compound & space group & system & theory & remark & result & experiment \\
\hline
rhombohedral MoRh & R-3m & +2% (0001) biaxial strain & PBEsol & doubtful & electronic density of states near the Fermi level (within about 0.2 eV) 0.916 states/eV per atom; ⟨v$_{F}$⟩ 5.882 10⁵ m/s; strain energy E$_{s}$ 20.25 meV atom⁻¹; average of the two in-plane principal stresses (tension taken as positive) 11.06 GPa & - \\
GeSi3O8 & C2/m & at 4 GPa & PBEsol & - & a-axis lattice constant 8.438 angstrom; b-axis length 5.459 angstrom; c-axis length 4.232 angstrom; calculated density 4.854 g/cm^3; mean nearest-neighbour (NN) spacing 1.774 angstrom; shortest O–neighbor distance in the first coordination shell 1.759 angstrom & - \\
orthorhombic Cu$_{2}$GaAl$_{3}$ & Pmmm & - & PBE+D3(BJ) & - & enthalpy of formation 0.03 eV per atom & - \\
Ca2BiTaO6 & P4/mmm & - & PBE & - & enthalpy of formation -2.14 eV per atom & - \\
trigonal Zn$_{2}$SSe & P3m1 & - & PBEsol+D3 & - & enthalpy of formation -0.66 eV per atom & - \\
NbSe2 & - & sheet, -1% uniaxial strain along a shortest lattice vector & GFN1-xTB (tight binding) & - & electronic density of states near the Fermi level (within about 0.2 eV) 1.607 states/eV per atom; strain energy E$_{s}$ 0.107 meV atom⁻¹; σ$_{2D}$ (uniaxial, tensile positive) -0.016 N/m & - \\
orthorhombic P$_{2}$Se$_{5}$ & Fdd2 & +2.4% (100) biaxial strain & r2SCAN & - & calculated E$_{g}$ (direct) 0.814 eV & - \\
orthorhombic LaOH & Fddd & at 9 GPa & r²SCAN+SOC & - & calculated bandgap 2.50 eV & - \\
InAlGa2As2P2 & #6 & - & MACE-MPA-0 (machine-learned potential) & - & mean atomic volume 23.6 A^3/atom & - \\
wurtzite AlAs & P6$_{3}$mc & ε = -3.6% along [11-20], all other strain components zero & HSE06@PBE & - & calculated E$_{g}$ (direct) 2.590 eV & unstrained AlAs (F-43m): smallest direct gap = 3.13 eV (Γ point) \\
CdCl2-type NiCl$_{2}$ & - & at 3 GPa & PBE+D3(BJ) & - & volume change -8.001 % & - \\
L12 PdCu3 & Pm-3m & +2% biaxial strain in the (111) plane, other dimensions held & r2SCAN & without LO-TO splitting & highest Γ-point phonon frequency 226 cm^-1 & - \\
Sb$_{2}$SeTe$_{2}$ & - & 2D slab, biaxial strain ε$_{∥}$ = +2.4% & LDA & - & strain energy E$_{s}$ 9.179 meV atom⁻¹; average in-plane stress σ$_{2D}$ (+ tensile, − compressive) 1.961 N/m & - \\
CdGeSb2Se5 & P3m1 & +1% biaxial strain in the (0001) plane & rev-vdW-DF2 & - & a-axis lattice constant 4.101 angstrom; c-axis length 15.76 angstrom; calculated density 5.955 g/cm^3; mean nearest-neighbour (NN) spacing 2.829 angstrom; shortest Cd–neighbor distance in the first coordination shell 2.843 angstrom; first-shell Cd bond distance (max.) 2.857 angstrom & - \\
hexagonal TaWS$_{2}$Se$_{2}$ & P-6m2 & +3% (0001) biaxial strain & PBE+D3(BJ) & - & electronic density of states near the Fermi level (within about 0.2 eV) 0.457 states/eV per atom; strain energy E$_{s}$ 25.31 meV atom⁻¹; average of the two in-plane principal stresses (tension taken as positive) 6.654 GPa & - \\
monoclinic HfTi$_{3}$O$_{8}$ & C2/m & - & PET-MAD-S 1.6 (machine-learned potential) & - & mean atomic volume 10.9 A^3/atom & - \\
cubic Cd$_{3}$ZnS$_{4}$ & P-43m & - & revPBE+U & - & calculated E$_{g}$ (direct) 1.562 eV & - \\
SnSi7 & Pmm2 & - & SevenNet-l3i5 (machine-learned potential) & - & G$_{H}$ 39.05 GPa; Young's modulus (Voigt–Reuss–Hill average) 99.55 GPa; Hill-averaged Poisson ratio 0.275; Vickers hardness (empirical model) 5.896 GPa; polycrystalline longitudinal elastic wave velocity v$_{l}$ 6.508 km s⁻¹; transverse acoustic velocity v$_{T}$ in polycrystalline form 3.627 km s⁻¹ & - \\
orthorhombic Ba$_{2}$Fe$_{4}$P$_{3}$Br$_{3}$ & Amm2 & ε = +3% along [100], all other strain components zero & PBEsol & - & mean nearest-neighbour (NN) spacing 2.482 angstrom; shortest P–neighbor distance in the first coordination shell 2.242 angstrom; first-shell P bond distance (max.) 2.320 angstrom & - \\
tetragonal PbTiO$_{3}$ & P4mm & - & PBEsol & - & calculated density 8.035 g/cm^3; mean nearest-neighbour (NN) spacing 1.998 angstrom; a-axis lattice constant 3.872 angstrom; c-axis length 4.177 angstrom; shortest distance between lead and a neighbouring atom 2.516 angstrom & density = 7.97 g/cm³ (tetragonal perovskite), a = 3.904, c = 4.157 Å (295 K, experimental ambient value quoted from Joseph et al.) \\
orthorhombic Ga$_{3}$PSb$_{2}$ & Imm2 & - & PBE+D3 & doubtful: the gap is so narrow that the bands may be crossed or inverted & calculated E$_{g}$ (direct) 0.074 eV & - \\
AgInAu2Sn & P3m1 & - & r2SCAN & - & calculated bandgap 0.00 eV & - \\
cubic TiCr$_{3}$N$_{4}$ & Pm-3m & - & HSEsol & not the ground state & maximum local spin moment 2.710 Bohr magnetons & - \\
trigonal VSn$_{2}$S$_{6}$ & P-3m1 & - & rev-vdW-DF2 & - & mean atomic volume 21.1 A^3/atom & - \\
zinc-blende GaN & F-43m & at 4.5 GPa & PBE0 & - & calculated bandgap 3.68 eV & GaN (zincblende, F-43m) at ambient pressure: band gap = 3.3 eV (0 K, direct) \\
tetragonal FeF$_{2}$ & P4$_{2}$/mnm & - & PBEsol & - & mean atomic volume 11.8 A^3/atom & volume = 12.17 Å³/atom (diffraction) \\
monoclinic BiNbCl$_{8}$ & C2/m & - & PBE+D3(BJ) & doubtful & average electron effective mass 0.70 m0 & - \\
wurtzite ZnO & - & +3% (0001) biaxial strain & PBEsol & - & ε$_{⊥}$ (normal to the (0001) plane) -3.310 % & - \\
orthorhombic In$_{3}$GaPSb$_{3}$ & Pmm2 & +1.5% (001) biaxial strain & MACE-MPA-0 (machine-learned potential) & - & mean atomic volume 32.3 A^3/atom & - \\
trigonal Sc$_{2}$InN$_{3}$ & P-3m1 & +2% uniaxial strain parallel to [0001] & r2SCAN & without LO-TO splitting & highest Γ-point phonon frequency 625 cm^-1 & - \\
MgZn5O6 & Cm & - & MACE-MPA-0+D3(BJ) (machine-learned potential) & - & K$_{0}$ 139 GPa & - \\
LuScTa2Se8 & Cm & +3% biaxial strain in the (010) plane, other dimensions held & MACE-MPA-0+D3(BJ) (machine-learned potential) & - & strain energy E$_{s}$ 7.970 meV atom⁻¹; average of the two in-plane principal stresses (tension taken as positive) 1.712 GPa & - \\